crystal, space group, case, experimental value, theory, remark, result
MnGa3, Fmmm, -, -, r2SCAN meta-GGA, -, unit-cell parameter a 5.446 Å; b lattice parameter 5.411 Å; unit-cell edge length c 8.373 Å; density 7.110 g cm⁻³; average nearest-neighbor distance 2.705 Å; average distance between Ga and its 12 nearest neighbours 2.798 Å
Hf3Zr3NbN8, R-3m, "tungsten at the zirconium position, 1 out of 6", -, GGA-PBEsol, -, unit-cell parameter a 6.324 Å; unit-cell edge length c 15.42 Å; average of the 6 shortest interatomic distances from the doping site 2.224 Å; ΔV_atom/V_atom -1.425 %
Sc7AlN8, P2/m, "arsenic at the nitrogen position (site 3 of 4), 1 out of 16", -, r2SCAN meta-GGA, -, unit-cell parameter a 5.476 Å; b lattice parameter 3.249 Å; unit-cell edge length c 10.87 Å
FeNi4, R-3m, -, -, r2SCAN meta-GGA, -, unit-cell parameter a 2.477 Å; unit-cell edge length c 30.44 Å
Mg2CrCo3S8, R-3m, -, -, r2SCAN meta-GGA, not the ground state, unit-cell parameter a 6.967 Å; unit-cell edge length c 17.15 Å
Ac2SnAt2, -, "germanium at the tin position in a sheet, 1 out of 7", -, r2SCAN meta-GGA, -, unit-cell parameter a 4.844 Å; thickness between the outermost atoms 8.007 Å; average of the 6 shortest interatomic distances from the doping site 3.246 Å; change in the in-plane area per atom -0.961 %
BaCuBi, P63/mmc, "germanium at the bismuth position, 1 out of 8", -, r2SCAN meta-GGA, -, unit-cell parameter a 4.658 Å; unit-cell edge length c 9.705 Å; average of the 3 shortest interatomic distances from the doping site 2.448 Å; ΔV_atom/V_atom -1.488 %
Ag2GaS3, Cc, -, -, r2SCAN meta-GGA, -, unit-cell parameter a 6.811 Å; b lattice parameter 12.16 Å; unit-cell edge length c 6.673 Å
inverse Heusler Mn2CoAl, -, -, "a = 5.839 Å (inverse Heusler, arc-melted)", GGA-PBEsol, doubtful, unit-cell parameter a 5.646 Å; density 7.226 g cm⁻³; average nearest-neighbor distance 2.445 Å; average distance between Co and its 8 nearest neighbours 2.445 Å
Ca3Al4Sn2, P31m, "Mg substituting for Sn, 1 in 6", -, r2SCAN meta-GGA, -, unit-cell parameter a 7.325 Å; unit-cell edge length c 4.627 Å; average of the 9 shortest interatomic distances from the doping site 3.112 Å; ΔV_atom/V_atom 0.476 %
Rh3Pd, P4/mmm, "Ru substituting for Rh (next to 12 Rh), 1 in 24", -, r2SCAN meta-GGA, -, unit-cell parameter a 2.702 Å; unit-cell edge length c 7.674 Å; average of the 12 shortest interatomic distances from the doping site 2.661 Å; ΔV_atom/V_atom -0.059 %
monoclinic AlNbO4, C2/m, -, "a = 12.156, b = 3.735, c = 6.489 Å (X-ray powder diffraction, on the paper's own axes)", r2SCAN meta-GGA, -, unit-cell parameter a 12.13 Å; b lattice parameter 3.764 Å; unit-cell edge length c 6.481 Å
Ba3HfTi2O9, Amm2, "nitrogen at the oxygen position (next to 2 Ti), dopant: N, 11.1%", -, r2SCAN meta-GGA, -, unit-cell parameter a 12.19 Å; b lattice parameter 5.792 Å; unit-cell edge length c 5.825 Å; average of the 2 shortest interatomic distances from the doping site 2.033 Å; ΔV_atom/V_atom 0.896 %
BaMgSi, Pnma, "copper at the magnesium position, 1 out of 8", -, GGA-PBEsol, -, unit-cell parameter a 8.092 Å; b lattice parameter 4.677 Å; unit-cell edge length c 8.395 Å; average of the 4 shortest interatomic distances from the doping site 2.635 Å; ΔV_atom/V_atom -0.803 %
AlVO4, C2/m, -, -, r2SCAN meta-GGA, -, unit-cell parameter a 11.68 Å; b lattice parameter 3.606 Å; unit-cell edge length c 6.349 Å; density 3.703 g cm⁻³; average nearest-neighbor distance 1.761 Å; β (conventional cell) 107.8 deg
Hg2TeBr3, P21/c, -, -, r2SCAN+D3(BJ), -, unit-cell parameter a 7.553 Å; b lattice parameter 10.03 Å; unit-cell edge length c 11.63 Å